Computed values

With HSE06+D3, we obtain for Hg3 S1 Se2 (C2) a theoretical band gap of 1.43 eV.
With r2SCAN, we obtain for Mn2Fe2Ir4B (P4/mmm) a theoretical band gap of 0.00 eV.
With r2SCAN+U, we obtain for 2H delafossite cuprous chromite a shear modulus of 61.2 GPa and a Young's modulus of 164 GPa.
Calculations on C1 O6 Te1 Th1 (P2₁/c) with HSE06 yield a theoretical least direct gap of 5.42 eV and a theoretical band gap with spin-orbit coupling of 5.34 eV.
With HSE06, we obtain for Ac1 Cs1 F4 (R-3m) a theoretical least direct gap of 8.13 eV.
Calculations on 2H-tungsten sulfoselenide with r2SCAN yield a formation energy of -0.75 eV per atom.
Calculations on Ba1 La2 O5 Zn1 (I4/mcm) with PBE yield a volume of 15.7 Å³ per atom. Measurements on it find a volume of 15.37 Å³/atom (diffraction).
Calculations on Ca1 F6 Pd1 (R-3) with HSE06 yield a theoretical band gap of 4.49 eV.
With DD-r2SCANH with spin-orbit coupling, we obtain for Al(IO3)3 (P63) a theoretical band gap of 6.03 eV.
With HSE06, we obtain for CsAlF₄ (cesium tetrafluoroaluminate) (P4/mmm) a formation energy of -3.49 eV per atom.
Calculations on Fe4 Hf1 Si2 (P4₂/mnm) with PBE yield a bulk modulus of 179 GPa.
Calculations on Ag₂HgI₄ (silver tetraiodomercurate) (I-4) (gap: HSE06, wavelength: 450, thickness: 500) with r2SCAN+rVV10 with independent particles and HSE06's gap yield a spread of the onset of absorption between polarisations of 0.06 eV, an absorption coefficient at 450 nm of 7.17 per μm, a limiting solar efficiency of a film 500 nm thick of 17.4 % and an electronic permittivity by independent particles of 5.18.
Calculations on Br1 Cl1 Eu2 F2 (P4/nmm) with r2SCAN (remark: the magnetic order is undecided) yield a largest atomic moment of 6.77 μB, a magnetisation of 0.00 T and a lead of parallel spins over the best other order of 0.0 meV per magnetic atom.
Calculations on Cl6 Pd1 Pt2 (C2/m) with HSE06 yield a theoretical least direct gap of 2.05 eV.
With r2SCAN, we obtain for I1 Lu3 O4 (P4/mmm) a net magnetic moment of 0.00 μB per atom.
With r2SCAN+U, we obtain for Ba2 Cr1 O6 Ta1 (Fm-3m) a density of 7.66 g/cm³.
With r2SCAN+U, we obtain for F6 Mn1 Sn1 (Fm-3m) a net magnetic moment of 0.00 μB per atom.
With r2SCAN, we obtain for orthorhombic calcium titanate an energy given off on taking up solid Si of 0.40 eV per Si atom and a mass that the first step takes up as Si of 23.6 %.
With r2SCAN+rVV10, we obtain for ReCl₄ (rhenium tetrachloride) (P2₁2₁2) a formation energy of -0.83 eV per atom.
Calculations on Ag1 Cs2 F6 Ni1 (C2/m) with r2SCAN+U yield a theoretical band gap of 0.43 eV.
Calculations on Al7 Se10 (R32) with HSEsol yield a net magnetic moment of 0.00 μB per atom.
Calculations on F7 Li5 Na2 (P-1) with r2SCAN+rVV10 yield a shear modulus of 22 GPa and a Young's modulus of 57 GPa.
Calculations on Ge1 Mo1 Si1 (Pnma) with r2SCAN yield a net magnetic moment of 0.00 μB per atom.
Calculations on Cd3Mn2O5 (C2/m) with r2SCAN+U yield a density of 7.14 g/cm³.